Calculated properties

Q: What does DFT-r2SCAN give for cubic TiNb2Mo (space group Fm-3m)?
A: The nearest neighbours (Nb–Mo) is 2.81 Å and the nearest neighbours (Ti–Nb) is 2.81 Å.

Q: What does DFT-r2SCAN give for monoclinic Sr3Pt4Ge2 (space group C2/m)?
A: The plasma frequency is 3.15 eV, the rms Fermi velocity is 4.69 ×10⁵ m/s, the resistivity times mean free path is 25.9 ×10⁻¹⁶ Ω m², the lowest plasma frequency is 1.41 eV, the highest plasma frequency is 4.25 eV and the resistivity times mean free path along best axis is 15.4 ×10⁻¹⁶ Ω m².

Task: estimate the DFT-r2SCAN result for monoclinic Ag2SeS (space group Cm).
Answer: plasma frequency 3.32 eV, rms Fermi velocity 5.38 ×10⁵ m/s, resistivity times mean free path 25.2 ×10⁻¹⁶ Ω m², lowest plasma frequency 2.14 eV, highest plasma frequency 3.94 eV and resistivity times mean free path along best axis 18.6 ×10⁻¹⁶ Ω m²

Q: What does DFT-r2SCAN give for tetragonal Ca2Pd5P2 (space group P4/mmm)?
A: The field gradient Vzz (P) is 5.14 ×10²¹ V/m² and the field gradient's asymmetry (P) is 0.00.

Task: estimate the r2SCAN+U result for monoclinic La2MgMnO6 (space group C2/m).
Answer: bulk modulus 166 GPa

Q: What does DFT-r2SCAN give for the 193Ir Mössbauer spectrum of tetragonal Sc4Ir5Ga (space group P4/mmm)?
A: The mean isomer shift against Ir metal is 0.57 mm/s.

Q: What does DFT-r2SCAN give for orthorhombic Fe3Ni3Al2 (space group Pmmm)?
A: The absorption of a small sphere in water (400 to 700 nm) is 18 μm²/μm³ and the absorption of a small sphere in water (700 to 1350 nm) is 6.1 μm²/μm³.

Task: estimate the DFT-r2SCAN result for hexagonal LaCuSi (space group P-6m2).
Answer: unscreened plasma energy of free electrons 2.63 eV, least unscreened plasma energy over polarisations 1.74 eV, lowest plasmon 13.37 eV, sunlight absorbed by an opaque piece 50 %, daylight through a 10 nm film 35 % and width of hyperbolic range 0.00 eV

Task: estimate the DFT-r2SCAN result for triclinic Cs4PdGe2O7 (space group P-1).
Answer: mean Bader charge (Cs) 0.86 e, mean Bader charge (Pd) 0.75 e, mean Bader charge (Ge) 2.38 e and mean Bader charge (O) -1.28 e

Task: estimate the DFT-r2SCAN result for triclinic K2SrTh2Mo6O24 (space group P-1).
Answer: mean electron effective mass 20.00 m_e

Task: estimate the DFT-r2SCAN result for Ti5VIr6 (space group Immm).
Answer: electrons per atom (filled shells, Ti 3d) 2.8, band centre from the Fermi level (filled shells, Ti 3d) -2.90 eV, electrons per atom (filled shells, V 3d) 3.8, band centre from the Fermi level (filled shells, V 3d) -1.98 eV, electrons per atom (filled shells, Ir 5d) 7.9 and band centre from the Fermi level (filled shells, Ir 5d) -3.56 eV

Q: What does DFT-r2SCAN give for monoclinic Co2Ni4Zn (space group C2/m)?
A: The field gradient Vzz (Co) is 1.60 ×10²¹ V/m², the field gradient's asymmetry (Co) is 0.58, the quadrupole coupling size (Co) is 16.3 MHz, the highest NQR line (Co) is 3.37 MHz, the field gradient Vzz (Zn) is 0.78 ×10²¹ V/m² and the field gradient's asymmetry (Zn) is 0.21.

Q: What does r2SCAN+rVV10 give for monoclinic Rb2Pu2ZrTe6 (space group C2/m)?
A: The electron density of states mass is 15 m_e, the effective density of conduction states at 300 K is 1.5e+21 per cm³, the distance to the next conduction band of its spin is 0.00 eV, the hole mass is 0.58 m_e, the hole density of states mass is 1.0 m_e and the effective density of valence states at 300 K is 2.6e+19 per cm³.

Task: estimate the DFT-r2SCAN result for tetragonal NiPd9Sn2 (space group P4/mmm).
Answer: net magnetic moment 0.18 μB/atom

Task: estimate the DFT-r2SCAN result for orthorhombic Ta3Nb3Sb2 (space group Pmm2).
Answer: mean Bader charge (Ta) 0.30 e, mean Bader charge (Nb) 0.43 e and mean Bader charge (Sb) -1.10 e

Q: What does r2SCAN+rVV10 give for KMgAsTe3 (space group P21/m)?
A: The quadrupole coupling size (Mg) is 2.08 MHz, the highest NQR line (Mg) is 0.559 MHz, the field gradient Vzz (As) is -7.64 ×10²¹ V/m², the field gradient's asymmetry (As) is 0.36, the quadrupole coupling size (As) is 57.4 MHz and the highest NQR line (As) is 29.3 MHz.

Q: What does r2SCAN+U give for Sr2CrWO6 (space group P21/c)?
A: The site moments (Cr) is 2.31 μB and the site moments (W) is -0.40 μB.
Experiment gives Sr2CrWO6 (Fm-3m) an ordered moment of -0.33 μB (powder, for W, XMCD sum rules).

Task: estimate the r2SCAN+rVV10 result for tetragonal CuSnOS (space group P4/nmm) (remark: elastically unstable).
Answer: density 4.85 g/cm³

Q: What does DFT-r2SCAN give for tetragonal tritin tetroxide (Sn3O4) (space group P4_2/mbc)?
A: The shear modulus is 20.1 GPa, the Young's modulus is 54.8 GPa, the Poisson ratio is 0.36, the density is 5.95 g/cm³, the hydrostatic bulk modulus is 64.2 GPa and the universal anisotropy index is 9.2.

Task: estimate the DFT-r2SCAN result for monoclinic ScZrCo (space group Cm).
Answer: resistivity times mean free path along worst axis 31.0 ×10⁻¹⁶ Ω m² and spin polarisation of current 26 %

Task: estimate the DFT-r2SCAN result for monoclinic HfZrO (space group P2_1/c).
Answer: states at the Fermi level per eV per atom of its element (Hf 5d) 0.34, states at the Fermi level per eV per atom of its element (Zr 4d) 0.40 and states at the Fermi level per eV per atom of its element (O 2p) 0.023

Q: What does DFT-r2SCAN give for tetragonal Zr3Pt12Ga (space group P4/mmm)?
A: The field gradient Vzz (Ga) is 0.02 ×10²¹ V/m².

Q: What does r2SCAN+rVV10 give for monoclinic AmO2(IO3)2 (space group P2_1/c)?
A: The distance to the next valence band of its spin is 0.00 eV.

Task: estimate the r2SCAN + SOC result for elpasolite-type Rb2NaAlF6.
Answer: valence split off energy 0.032 eV, valence spin splitting 0.00 meV, valence spin splitting coefficient α 0.00 eV Å, conduction spin splitting 0.00 meV and conduction spin splitting coefficient α 0.00 eV Å

Q: What does r2SCAN+rVV10 give for triclinic C22H12Br4FeO2S16 (space group P1)?
A: The net magnetic moment is 0.09 μB/atom.

Q: What does r2SCAN+rVV10 give for C13H14ClN3O3Pt (space group P-1)?
A: The energy above hull is 241 meV/atom, the cohesive energy is 4.89 eV/atom, the density is 2.40 g/cm³ and the formation energy with spin-orbit coupling is -0.221 eV/atom.

Task: estimate the DFT-r2SCAN result for Au6AlSn (space group C2/m).
Answer: states at the Fermi level 0.26 per eV per atom

Task: estimate the DFT-r2SCAN result for hexagonal Zr3CoAl3Ge2 (space group P-62m).
Answer: field gradient Vzz (Ge) -5.26 ×10²¹ V/m², field gradient's asymmetry (Ge) 0.00, quadrupole coupling size (Ge) 24.9 MHz and highest NQR line (Ge) 4.15 MHz

Task: estimate the DFT-r2SCAN result for spinel CuCr2Se4.
Answer: interband ε2 (0.5 eV) 31, interband ε2 (0.75 eV) 25, interband ε2 (1 eV) 5.1, interband ε2 (1.25 eV) 3.1, interband ε2 (1.5 eV) 4.3 and interband ε2 (2 eV) 8.4

Q: What does DFT-HSE06 give for Ca2YIrO6 (space group P21/c)?
A: The computed band gap is 1.00 eV.

Task: estimate the r2SCAN+rVV10 result for Ba2ZnSbP (space group P21/m).
Answer: electrons per atom (filled shells, Sb 5p) 4.7, band centre from the valence band top (filled shells, Sb 5p) -1.74 eV, electrons per atom (filled shells, P 3p) 4.9 and band centre from the valence band top (filled shells, P 3p) -1.53 eV

Q: What does r2SCAN+rVV10 give for monoclinic PbGa2NpCl8 (space group P2/m)?
A: The mean Bader charge (Pb) is 1.36 e, the mean Bader charge (Ga) is 0.78 e, the mean Bader charge (Np) is 2.30 e and the mean Bader charge (Cl) is -0.65 e.